Calculated properties

HSE06 hybrid DFT predicts that Ge2O7Sn2 (space group C2, #5) has a calculated band gap of 2.84 eV.
evGW0 predicts that As2K2PtSe6 (space group P-3, #147) has a calculated band gap of 1.63 eV.
HSE06 hybrid DFT gives barium antimonide (Ba4Sb3) (space group I-43d, #220) a calculated band gap of 0.00 eV.
HSE06 hybrid DFT gives Fe7Si4O16 (space group P21/c) a calculated band gap of 0.85 eV.
PBE0 predicts that sodium silver gold fluoride (NaAg7Au8F32) (space group I422, #97) has a calculated band gap of 4.25 eV.
HSE06 hybrid DFT predicts that calcium copper germanide (Ca2CuGe2) (space group C2/m, #12) has a calculated band gap of 0.00 eV.
r2SCANh predicts that 2H-AsIn has a calculated band gap of 0.58 eV. When AsIn (wurtzite, P63mc) is measured, the band gap is 0.48 eV (nanostructure, 10 K, polarized photocurrent spectroscopy).
GW (G₀W₀@r2SCAN) predicts that NaSc3(H2PO3)6(HPO3)2 (space group P-1) has a calculated band gap of 9.19 eV.
r2SCAN meta-GGA predicts that barium tantalum oxide (Ba2Ta2O7) (space group Cmcm, #63) has a calculated band gap of 3.43 eV.
r2SCAN meta-GGA gives AsNi7P2 (space group I4/mmm, #139) a calculated band gap of 0.00 eV.
r2SCAN meta-GGA gives lutetium tantalum rhenium oxide (Lu12Ta3ReO28) (space group C2, #5) a calculated band gap of 0.88 eV.
r2SCAN meta-GGA gives O3SiZn (space group Pbca, #61) a calculated band gap of 4.20 eV.
HSE06 hybrid DFT predicts that ordered Cu2Cd0.5Zn0.5SnS4 (space group C2, #5) has a calculated band gap of 1.25 eV.
DD-r2SCANH with spin-orbit coupling gives barium copper scandium oxide (Ba2CuScO4) (space group P4/mmm, #123) a calculated band gap of 4.17 eV.
HSE06 hybrid DFT predicts that CdSb4Se7 (space group P-3m1) has a calculated band gap of 0.43 eV.
r2SCANh predicts that O48Pb16Sb8ScTm7 (space group C2, #5) (remark: 4f levels left out) has a calculated band gap of 3.97 eV.
r2SCANh gives titanium vanadium oxide (Ti2VO5) (space group Cc, #9) a calculated band gap of 1.03 eV.
HSE06 hybrid DFT gives orthorhombic Gd2O5Ti a calculated band gap of 5.21 eV.
HSE06 hybrid DFT gives SrWN3 (space group P21/c) a calculated band gap of 2.21 eV.
HSE06 with spin-orbit coupling gives Cs3TlBi2 intermetallic (space group Ibam, #72) a calculated band gap of 0.09 eV.
HSE06 hybrid DFT gives As7In24Te24W (space group Cm, #8) a calculated band gap of 0.56 eV.
HSE06 hybrid DFT predicts that B6Bi4O15 (space group C2/c, #15) has a calculated band gap of 4.64 eV.
HSE06 hybrid DFT gives sulvanite-type Cu3NbS4 a calculated band gap of 2.68 eV.
HSE06 hybrid DFT predicts that yttrium telluride (Y2Te3) (space group Fddd, #70) has a calculated band gap of 1.29 eV.
HSE06+D3 gives PbTe3 (space group P-421m) a calculated band gap of 0.17 eV.
HSE06+D3 gives ordered Sb2Se2.625S0.375 (space group P-1, #2) a calculated band gap of 1.42 eV.
HSE06 hybrid DFT gives Bi16GeO40S7 (space group P1, #1) a calculated band gap of 3.74 eV.
HSE06 hybrid DFT gives Sr3CaTi4O12 (space group C2) a calculated band gap of 3.61 eV.
HSE06+D3 predicts that Ag2GeSTe2 (space group Cmc21, #36) has a calculated band gap of 0.85 eV.
G0W0 with spin-orbit coupling gives magnesium tin fluoride (MgSnF4) (space group C2, #5) a calculated band gap of 6.27 eV.
HSE06 hybrid DFT gives barium thorium sulfide (Ba2ThS4) (space group I-42d, #122) a calculated band gap of 2.83 eV.
HSE06 hybrid DFT gives AgCd2GaTe4 (space group I-4) a calculated band gap of 1.24 eV.